First-principles data

Compound	Symmetry	Case	lab value	Theory	Remark	Calculated smallest direct gap [eV]
AlN	F-43m	+0.8% biaxial strain in the (001) plane	AlN (F-43m): smallest direct gap = 5.93 eV (film, spectroscopic ellipsometry)	hybrid DFT (HSE06)	-	5.382
monoclinic ordered InP0.75As0.25	Cm, #8	+1% biaxial strain in the (010) plane	-	AM05	-	0.165
hexagonal ordered W0.5Mo0.5Se2	P-6m2, #187	-	W0.5Mo0.5Se2 (alloy, P63/mmc): smallest direct gap = 1.6 eV (80 K, reflectance)	GW (G0W0 from PBE)	-	1.765
tetragonal AuLi2AsO4	P-42m, #111	-	-	DFT (PBEsol)	-	0.372
tetragonal CaSe2	I4/mmm, #139	+1% uniaxial strain along [001]	-	HSE06@PBE	-	1.106
cubic ordered Hf0.25Zr0.75S2	P-43m, #215	-	-	AM05	-	0.884
zinc-blende GaP	F-43m	+2.4% biaxial strain in the (001) plane	unstrained GaP (zincblende, F-43m): smallest direct gap = 2.78 eV (300 K, at zone centre)	GW (G0W0 from PBE)	-	1.924
Y2O3	R-3c	at 2 GPa	Y2O3 (Ia-3) at ambient pressure: band gap = 5.6 eV (approximate value)	HSE06@PBE	-	6.315
rhombohedral perovskite KNbO3	-	at 6 GPa	-	GW (G0W0 from PBE)	-	3.925
monoclinic ordered Sn0.25Si0.75O2	P2/m, #10	-	-	HSE06@PBE	-	4.994
Mo2SSe2Te	P3m1	+1% biaxial strain in the (0001) plane	-	GW (G0W0 from PBE)	doubtful	0.658
zinc-blende CdTe	-	-	band gap = 1.44 eV (298 K)	GW (G0W0 from PBE)	-	1.284
monoclinic ZnGeN2	P21/c, #14	-1% uniaxial strain along [100]	unstrained ZnGeN2 (Pna21): band gap = 3.4 eV (photoluminescence)	DFT (PBE)	-	1.500
orthorhombic ordered AlSe0.5S0.5	Pmn21, #31	-	-	DFT (r2SCAN)	-	2.072
cubic Sr2ZrTiO6	Fm-3m, #225	-	-	hybrid DFT (HSE06)	-	3.907
monoclinic LiNbO2S	Cc, #9	+2.25% biaxial strain in the (001) plane	-	HSE06@PBE	-	1.841